DFT results

Compound; Symmetry; System; Method; Calculated band gap [eV]; observed
GeTe₄Zr; Cmc2₁; (110) facet, 3.9 Å slab; PBE0@PBE; 2.8; GeTe4Zr (Cmc21): optical gap = 0.5 eV (roughly, an indirect gap, at room temperature, from a Tauc plot, on bulk flakes)